strontium peroxide (space group Pnma), biaxially strained by +1% in the (010) plane by DFT-PBEsol → volume per atom 17 Å3/atom; vs measured: unstrained SrO2 (I4/mmm): volume = 13.76 Å³/atom (diffraction)
ordered In$_{0.6}$Ga$_{0.4}$P (space group R-3m), lattice parameters set to In$_3$Al$_2$P$_5$ values by vdW-DF-cx → N(E) within ~0.2 eV of E$_F$ 0.484 states/eV per atom
Mg2Zn3Se4Te (space group Imm2) by MACE-MPA-0 (machine-learned potential) → bulk elastic modulus 49 GPa
Se (space group Pm-3m) by hybrid DFT (HSE06) → volume per atom 22 Å3/atom; vs measured: Se (P21/c): volume = 28.47 Å³/atom (173 K, diffraction)